DFT results

orthorhombic tellurium(IV) oxide (TeO₂) (Fdd2), under 5 GPa | PET-OMAD-S (machine-learned potential) (remark: doubtful: it relaxed to a cell whose proportions differ from the given one's by over 8%) | volume per atom: 14 Å^3/atom [observed: TeO2 (P41212) at ambient pressure: volume = 14.66 Å³/atom (diffraction)]
tetragonal K₂AuH₅ (I4mm) | r2SCAN | volume per atom: 17 Å^3/atom
Ag3Cu2 (C2/m) | r2SCAN | volume per atom: 15 Å^3/atom
Ti2VCN2 (I4/mmm) | LDA | volume per atom: 9 Å^3/atom